According to DFT-PBEsol, Al3GaO6 (R3) has a calculated width of the largest electronic gap close to E_F of 4.787 eV and a calculated occupied-unoccupied gap of 4.787 eV. When Al3GaO6 (alloy, R-3c) is measured, the band gap is 7.88 eV (film, XPS energy-loss onset).
According to DFT-HSE06, In4AsP3 (P-43m) has a calculated width of the largest electronic gap close to E_F of 1.106 eV and a calculated occupied-unoccupied gap of 1.106 eV.